Computed values

compound  space group  case  method  result  lab value
InGa$_{2}$Al$_{2}$Sb$_{5}$  Cm  +0.8% (010) biaxial strain  GGA-PBE  lattice constant a 14.89 Å; lattice constant b 4.439 Å; lattice constant c 11.00 Å; density 4.810 g/cm³; mean distance to the nearest neighbour 2.720 Å; shortest distance from Ga to its first shell of neighbours 2.707 Å  -
MgSnN$_{2}$  R3m  -  HSEsol  calculated band gap 0.5 eV  MgSnN2 (alloy, Fm-3m): band gap = 2.3 eV